Fe₇Ni (space group Im3̄m); DFT-PBEsol; calculated Eg: 0.00 eV
Ba2TiSnO6 (space group Pmm2); DFT-HSE06; calculated Eg: 3.77 eV
SnPbCd2Zn4Te8 (space group Pm), -1.2% biaxial strain in the (010) plane; PBE+D3(BJ); calculated Eg: 0.91 eV
ordered Sr₀.₅Ca₀.₅Zr₀.₅Ti₀.₅O₃ (space group P4̄2c), +2% uniaxial strain along [001], other dimensions held; r²SCAN+D3(BJ)-ATM; calculated Eg: 3.16 eV
ReNi₂Si (space group Fm3̄m), on the lattice of MnNi2Si; optB86b-vdW; calculated Eg: 0.00 eV
Ba₂LaNbO₆ (space group C2/m), +0.75% biaxial strain in the (010) plane; DFT-r2SCAN; calculated Eg: 3.59 eV
SnCdO₂, nanosheet; HSE06@PBE; calculated Eg: 2.56 eV
TiFeTe (space group F4̄3m); DFT-PBE; calculated Eg: 0.98 eV
In3AlPAs3 (space group Pm); DFT-HSE06; calculated Eg: 1.16 eV
Hg₃Bi₂S₂Cl₈ (space group C2/m), -3% biaxial strain in the (001) plane, other dimensions held; PBE0@PBE; calculated Eg: 4.85 eV; vs experimental value: unstrained Hg3Bi2S2Cl8 (C2/m): band gap = 3.26 eV (optical measurement)
wurtzite GaN (space group P63mc); HSE06+D3(BJ)-ATM; calculated Eg: 2.94 eV; vs experimental value: band gap = 3.4 eV (wurtzite, optical)
ordered Mg₀.₅Cd₀.₅PbO₂ (space group Pm), +1.8% shear strain between [001] and [010]; HSE06@PBE; calculated Eg: 2.96 eV